- GaAl2P2As (Cm, No. 8): DFT (LDA) orientationally averaged effective hole mass (harmonic average) 0.247 m_e
- MoSeTe (R3m, No. 160): r²SCAN+D3(BJ)-ATM calculated minimum direct band gap 1.372 eV
- ZrSnS3Se (P3m1, No. 156), -1.5% [1-100] uniaxial strain: PBE+D3(BJ) strain energy per atom 1.935 meV/atom, uniaxial tensile stress (negative in compression) -1.785 GPa
- B2 AuZn, -1% biaxial strain parallel to (001): AM05 N(E) within ~0.2 eV of EF 0.230 states/eV per atom, mean magnitude of the group velocity on the Fermi surface 14.88 10⁵ m/s, average in-plane stress (tensile positive) -0.425 GPa
- Y2Al3BN6 (P3m1, No. 156): DFT-HSE06 calculated bandgap energy 2.2 eV
- NbMoS3Se, two-dimensional structure, +1.5% uniaxial strain along the shortest lattice vector: rev-vdW-DF2 N(E) within ~0.2 eV of EF 0.463 states/eV per atom
- SrCaTi2O6 (P4mm, No. 99): DFT (LDA) orientationally averaged effective hole mass (harmonic average) 1.370 m_e
- Y2Sc5InN8 (Cmmm, No. 65), applied [010]–[001] shear of +1.5%: DFT-r2SCAN strain energy per atom 1.283 meV/atom, σ_shear 2.196 GPa
- CoCuAl2 (P4/mmm), at 2.5 GPa: DFT-PBEsol volumetric strain -1.526 %
- Zr3Si3N8 (R3), -2.4% biaxial strain in the (0001) plane: DFT-PBEsol calculated bandgap energy 2.5 eV
- TiRh2CuAl8 (Cmmm): DFT-PBEsol N(E) within ~0.4 eV of EF 0.390 states/eV per atom
- TaMo2B6 (P6/mmm, No. 191): DFT-PBEsol mean atomic volume 9 Å^3/atom
- TaNbMo2P4 (Pmm2): DFT (LDA) N(E) within ~0.2 eV of EF 0.380 states/eV per atom
- Li5MnF8 (Cmmm, No. 65): PBE+U mean atomic volume 10 Å^3/atom
- ordered Ge0.25Si0.75O2 (P-4, No. 81), +1.6% biaxial strain parallel to (001): DFT-PBEsol effective mass of electrons 0.60 m_e
- HfW2TiO8 (Cmm2, No. 35), +1.5% biaxial strain in (001), no Poisson relaxation: PET-OMAD-S (machine-learned potential) strain energy per atom 8.525 meV/atom, average in-plane stress (tensile positive) 7.626 GPa
- HfTi2VS8 (Pmmm), +2% biaxial strain in the (100) plane: DFT-r2SCAN net magnetization 0.1 Bohr magnetons per atom
- BaAu2O4 (I4_1/a, No. 88): DFT-r2SCAN crystallographic density Dx 9.174 g/cc, mean distance to the closest neighbouring atom 2.117 angstrom, a 6.471 angstrom, lattice parameter c 10.29 angstrom, mean bond length between the Ba site and its 8 nearest neighbours 2.766 angstrom [experiment: a = 6.43 Å (single crystal, single-crystal X-ray diffraction)]
- InAl2Sb3 (I-4m2, No. 119): PET-MAD-S 1.6+D3(BJ) (machine-learned potential) (remark: without LO-TO splitting) highest phonon wavenumber at q = 0 (without LO–TO splitting) 327 cm-1
- TaMn (Cmmm): DFT-PBE net magnetization 0.3 Bohr magnetons per atom
- CaH2O2, two-dimensional structure: MS2 effective mass of electrons 0.76 m_e
- W2CuPt (Pmm2, No. 25): PET-OMat-S (machine-learned potential) mean atomic volume 15 Å^3/atom
- KLaAl2Ge2 (Pmm2, No. 25): PET-MAD-S 1.6 (machine-learned potential) shear modulus (VRH average) 38.58 GPa, VRH-averaged elastic modulus E 94.06 GPa
- orthorhombic ZnSiN2 (Pna21): TPSS effective mass of electrons 0.34 m_e